We ran rev-vdW-DF2 on SnGe3SSe3 (Pm) (+3% uniaxial strain along [001], other dimensions held) and found that its hole mass (harmonic mean over directions) is 0.297 m_e, its energy relative to the unstrained cell is 3.146 meV/atom and its uniaxial stress, positive in tension is 1.398 GPa.

When Ge3Si5 (Cmm2) (+1.6% uniaxial strain along [010]) is calculated with DFT-PBEsol (remark: without LO-TO splitting), the highest zone-center phonon frequency is 481 cm⁻¹.

We ran PBE+D3(BJ) on ReSeTe (P-6m2) and found that its lattice constant a is 3.390 Å, its lattice constant c is 13.00 Å, its density is 10.08 g/cm³ and its mean distance to the nearest neighbour is 2.613 Å.

We ran PET-OMat-S (machine-learned potential) on ZrCoP (F-43m) and found that its shear modulus (Hill average) is 86.66 GPa, its Young's modulus (Hill average) is 222.2 GPa, its elastic constant C11 is 302.6 GPa, its elastic constant C12 is 103.7 GPa, its elastic constant C44 is 79.05 GPa and its Poisson's ratio (Hill average) is 0.282.

When NiPd (P-3m1) (under uniaxial strain of -2.25% in the [1-100] direction, other dimensions fixed) is calculated with DFT-PBE, the net magnetic moment is 0.50 μB per atom.

When WTaCN (Pm) ((001) in-plane biaxial strain of +3%) is calculated with DFT-r2SCAN, the theoretical band gap is 0.00 eV.

When Cr4CN3 (Pm-3m) is calculated with DFT-PBEsol (remark: not the ground state), the elastic Debye temperature is 742.0 K.

We ran DFT-r2SCAN on LaAlGe (I4_1md) and found that its lattice constant a is 4.377 Å, its lattice constant c is 14.76 Å, its density is 5.601 g/cm³ and its mean distance to the nearest neighbour is 2.739 Å. When it is measured, a = 4.339, c = 14.821 Å (tetragonal, ordered alpha-ThSi2 derivative, single crystal, 300 K, powder XRD).